First-principles data

In3GaS6 (R3, #146) was studied in vdW-DF-cx, where its calculated energy gap equals 0.16 eV.
SnSiGe2O8 (C2/m, #12) (C2/m order with 33% unlike pairs) was studied in r²SCAN, where its CBM effective mass equals 0.28 mₑ.
Zr2S3Se (P3m1) was studied in SevenNet-l3i5+D3(BJ) (machine-learned potential), where its GH equals 21.35 GPa, its aggregate Young's modulus Y (VRH) equals 54.24 GPa, its C11 equals 109.7 GPa, its C12 equals 34.14 GPa, its C13 equals 14.92 GPa and its C33 equals 45.92 GPa.
Within DFT-LDA, Ti3NbAl2C2 (P-3m1) (P-3m1 order with 0% unlike pairs) is found to have an atomic volume of 13.5 Å^3/atom.
BiCrO3 (P4mm, #99) (at 6 GPa) was studied in r²SCAN, where its magnetization M equals 0.60 μ_B/atom. Measurements on BiCrO3 (C2/c) at ambient pressure find a saturation moment per atom of 0.01 μB (in a saturating field, approximate weak net moment of antiferromagnet, below 120 K).
Within HSE06@PBE, La2YAl3O9 (Cmmm, #65) (+1.2% biaxial strain in the (001) plane) is found to have a calculated energy gap of 4.74 eV.
Ga5AlP4As2 (Cm, #8) (-4.5% biaxial strain in the (100) plane, other dimensions held) was studied in PET-OMat-S+D3(BJ) (machine-learned potential), where its E(ε) − E(0) equals 52.08 meV/atom and its average in-plane stress (tensile positive) equals -9.726 GPa.
Sc5RuN6 (P-3m1) was studied in PET-OMat-S (machine-learned potential), where its formation enthalpy equals -1.57 eV per atom.
Within HSE, MgCd3S2Se2 (Amm2) is found to have a calculated energy gap of 2.24 eV.
Within GGA-PBEsol, Cu2MnGaTe4 (I-4, #82) (+0.8% biaxial strain in the (001) plane) is found to have an out-of-plane strain ε⊥ for the (001) orientation of -1.150 %.
Within GGA-PBEsol, CdZn3S2Se2 (R3m, #160) is found to have a min. optical phonon freq. at Γ (imag. as negative) of 37.45 1/cm.
BiSe (P63/mmc, #194) was studied in PBE+D4 (remark: doubtful: it includes the strain energy of another functional's geometry), where its formation enthalpy equals -0.17 eV per atom. Experiment gives BiSe (P-3m1) a formation enthalpy of -44 kJ/mol (298.15 K, solution calorimetry).
Within PBE+D3(BJ), In5NP3As (Cc, #9) (Cc order with 42% unlike pairs) is found to have an atomic volume of 24.0 Å^3/atom.
SnSiGe2 (P3m1) was studied in rSCAN, where its N(E) within ~0.2 eV of EF equals 0.049 states/eV per atom.
Sc3CoC4 (Immm, #71) was studied in r²SCAN, where its N(E) within ~0.2 eV of EF equals 0.330 states/eV per atom.
ScBa2TaO6 (Pmm2) was studied in GGA-PBE, where its calculated energy gap equals 1.45 eV. In the lab, ScBa2TaO6 (Fm-3m) shows a band gap of 4.66 eV (powder, diffuse reflectance).